First-principles data

compound; space group; theory; volume [Å³ per atom]; experiment
La4Ni3; No. 220; PBEsol; 23.6; -
Th2CuAl2Si3; No. 156; r²SCAN; 20.6; -
Na2TiGeO5; P4/nmm; r²SCAN; 12.6; volume 12.71 Å³/atom (diffraction)
LiHf2ZrOs2Ir3Al2Si; No. 44; r²SCAN; 15.2; -
MgZnTeSe; No. 160; HSEsol; 27.1; -
(NH4)8(SeO3I)(IO4)7; No. 1; HSE06+D3; 11.4; -
In2S3; No. 206; r2SCAN+rVV10; 22.8; In2S3 (R-3c): volume 21.83 Å³/atom (diffraction)
B1 LiBr; -; r2SCAN+rVV10; 20.1; volume 20.81 Å³/atom (diffraction)
MnZr4N5; I4/m; r²SCAN; 11.8; -
Th4PdAu; I422; r²SCAN; 27.2; -
Ta2NiPt3; No. 25; r²SCAN; 15.1; -
Al2GeS2; No. 164; r2SCAN+D4; 22.1; -
NiPt3Si; No. 51; r²SCAN; 14.5; -
Pd2SbAs2P; No. 4; r²SCAN; 18.9; -
CsZr6C4Bi3; No. 166; r²SCAN; 22.3; -
TiVAl2; I4/mmm; PBEsol; 14.8; -
Rh4PdCu4Zn7Ge2; P4/mmm; r2SCAN+rVV10; 13.0; -
Cs3Rb(SO4)Te; No. 26; HSE06; 29.6; -
YPd2In; No. 139; r²SCAN; 19.3; -
BaPb2F6; No. 71; r2SCAN+U; 18.1; -
Na3Bi2SbSe6; No. 12; r2SCAN+rVV10; 26.0; -
Mg2OTe; No. 59; r²SCAN; 17.6; -
InSi32Sb8; No. 166; r²SCAN; 24.5; -
NiGaSb; No. 216; r²SCAN; 17.6; -